| formula | symmetry | system | functional | result | experiment |
|---|---|---|---|---|---|
| SrCuMnF6 | P-31c | - | PBE+U | a 5.509 Å; c lattice constant 10.44 Å | - |
| BiSbSe3 | - | sheet | PBEsol | average electron effective mass 0.12 m_e | - |
| CuInSb | I4mm | - | rev-vdW-DF2 | ρ 7.623 g/cm3; average nearest-neighbor distance ⟨dNN⟩ 2.860 Å; a 3.207 Å; c lattice constant 12.72 Å; ⟨dNN⟩ (Sb site, 13-fold coordination) 3.243 Å | - |
| AgGaSeS | I212121 | -1% biaxial strain parallel to (001) | PBE0@PBE | calculated electronic band gap 2.5 eV | AgGaSeS (alloy, I-42d): band gap = 2.33 eV (nanostructure, UV-vis absorption edge extrapolation) |
| InS | - | sheet | LDA | ionisation energy 6.6 eV | - |
| Mg2InAl3O8 | Cm | -2.4% biaxial strain in the (100) plane | PBEsol | a 17.07 Å; unit-cell parameter b 3.100 Å; c lattice constant 5.403 Å; ρ 4.351 g/cm3; average nearest-neighbor distance ⟨dNN⟩ 1.896 Å; d_min(Al–first shell) 1.784 Å | - |
| ordered W0.5Mo0.5O3 | Cmmm | - | PET-OMAD-S (machine-learned potential) | cell volume per atom 15 A^3/atom | - |
| ReC2 | P63/mmc | - | PBEsol | lowest Γ-point phonon frequency excluding acoustic modes (imaginary reported as negative) -65.23 cm⁻¹ | - |
| CaFeSi2O6 | C2/c | - | PBE+U | highest spin moment of any atom 3.760 μ_B | - |
| PdAg7 | Pmm2 | - | PBEsol | D(E) averaged from about 0.2 eV below to about 0.2 eV above EF 0.292 states/eV per atom | - |
| HfSnSiGeO8 | Imm2 | - | PBEsol | a 6.412 Å; unit-cell parameter b 6.517 Å; c lattice constant 5.997 Å; ρ 6.970 g/cm3; average nearest-neighbor distance ⟨dNN⟩ 1.865 Å | - |
| N-phase NaNbO3 | - | - | PBEsol0 | calculated smallest direct gap 4.778 eV | NaNbO3 (Pbcm): smallest direct gap = 4.45 eV (295 K, spectroscopic ellipsometry) |
| TiGeSiO6 | P2 | -1% strain applied along the [010] axis | HSE06 | calculated smallest direct gap 6.116 eV | - |
| MoN | P63/mmc | +0.8% strain applied along the [0001] axis | SevenNet-0 (machine-learned potential) | strain-induced change in total energy 1.311 meV atom⁻¹; uniaxial stress σ (positive in tension) 5.184 GPa | - |
| ordered WS1.5Se0.5 | P-6m2 | P-6m2-type order, 15% pairs of dissimilar atoms | PBE0@PBE | calculated electronic band gap 2.0 eV | - |
| ZrVN2 | P4/mmm | pressure: 2.5 GPa | PET-OMat-S (machine-learned potential) | cell volume per atom 11 A^3/atom | - |